Simulation summary

Formula; Space group; System; Functional; Remark; Result; measured
monoclinic In₂₄TaAs₇O₅₆; C2, No. 5; -; r2SCAN; -; net magnetization 0.00 μB/atom; -
orthorhombic Zr-Ti-Al compound ZrTi₂Al; Amm2, No. 38; -; r2SCAN; -; bulk modulus B_0 102 GPa; -
π-GdBO₃; C2/c, No. 15; -; r2SCAN; the magnetic order is undecided; "maximum magnetic moment on an individual atom 6.87 μ_B; magnetization 0.00 T; FM stabilisation energy against the most favourable competing order -2 meV per magnetic atom"; saturation moment per atom 1.32 μB (powder, 2 K, magnetisation saturated in 9 T)
Bi2MoO6; Aea2; Pb on Bi's site; r2SCAN, against HSE06's band edges; -; "position of the defect's donor level below E_CBM 2.12 eV; depth ΔE of the deepest defect level from the closer of E_c and E_v 1.09 eV; acceptor CTL w.r.t. VBM 1.09 eV; classical barrier for nonradiative carrier capture 0.53 eV; acceptor-related emission peak energy 1.38 eV"; -
monoclinic Sb₂AsS₂; C2/m, No. 12; Csᵢ center; r2SCAN+rVV10, against HSE06's band edges; -; "position of the defect's donor level below E_CBM 0.03 eV; acceptor CTL w.r.t. VBM 0.61 eV; depth ΔE of the deepest defect level from the closer of E_c and E_v 0.03 eV"; -
cubic Laves phase LaAl₂(111) slab; -; -; r2SCAN; -; surface formation energy 1.15 J m⁻²; -
LiMoO2(PO4); Pna21; -; r2SCAN; -; "crystal density 3.95 g/cm^3; energy relative to competing phases 31 meV atom⁻¹; atomization energy per atom 5.34 eV atom⁻¹"; -
beta-MgMoO₄; -; Hᵢ center; the study of a defect (r2SCAN, against HSE06's band edges); -; ΔH_f of the defect at E_F = E_VBM + E_g/2 in its most favorable growth limit 0.44 eV; -
orthorhombic rhodium tin antimonide Rh₄SnSb; Pmc2₁, No. 26; -; r2SCAN; -; ΔE_f -0.36 eV atom⁻¹; -
LiNi2S2; P-3m1; -; r2SCAN; -; volume 14.2 Å³/atom; -
orthorhombic scandium germanide Sc₂Ge; Pnma, No. 62; -; r2SCAN; -; bulk modulus B_0 73 GPa; -
orthorhombic Ca-Rh-Cu compound CaRhCu; Pnma, No. 62; -; r2SCAN+rVV10; -; "modulus of rigidity 28 GPa; modulus of elasticity in tension 77 GPa"; -
tetragonal Pr-Cu-Ag compound Pr₂CuAg(110) slab; P4/mmm, No. 123; -; r2SCAN; -; surface formation energy 0.89 J m⁻²; -
orthorhombic Ta-Sn compound Ta₈Sn; Immm, No. 71; -; r2SCAN; -; net magnetization 0.00 μB/atom; -
monoclinic AgGaTeS; Cc, No. 9; Si_{S} center; the study of a defect (r2SCAN+rVV10, along one configuration coordinate); -; "FWHM of the defect emission band at 300 K 0.20 eV; Huang-Rhys factor of the defect 6.8"; -
tetragonal barium calcium titanium oxide BaCa₇Ti₈O₂₄; I4̄m2, No. 119; -; HSE06; -; volume 11.3 Å³/atom; -
cubic Ta-Nb-Re compound Ta₂NbRe; Fm3̄m, No. 225; -; r2SCAN; -; ΔE_f -0.28 eV atom⁻¹; -
L12 LaPd₃; Pm3̄m, No. 221; non-spin-polarized; r2SCAN; -; ΔE_f -0.82 eV atom⁻¹; -
hexagonal cadmium zinc sulfide Cd₄ZnS₅; P6₃mc, No. 186; -; r2SCAN; no self-trapped carrier was found; self-trapped hole (STH) binding energy 0.00 eV; -
orthorhombic InSbSe; Pbam, No. 55; -; r2SCANh; -; volume 31.8 Å³/atom; -
Fe8Zn; I4/mmm; -; r2SCAN; -; "maximum magnetic moment on an individual atom 2.81 μ_B; magnetization 2.29 T; Fermi-level spin polarization magnitude 50 %; FM stabilisation energy against the most favourable competing order 232 meV per magnetic atom"; -
YTh4; Immm; -; r2SCAN; -; volume 32.3 Å³/atom; -
tetragonal calcium lanthanum nitride CaLaN; P4/nmm, No. 129; -; r2SCAN; the magnetic order is undecided; "maximum magnetic moment on an individual atom 0.04 μ_B; magnetization 0.05 T; Fermi-level spin polarization magnitude 15 %"; -
monoclinic palladium germanide Pd₅Ge; C2/m, No. 12; -; r2SCAN; -; net magnetization 0.00 μB/atom; -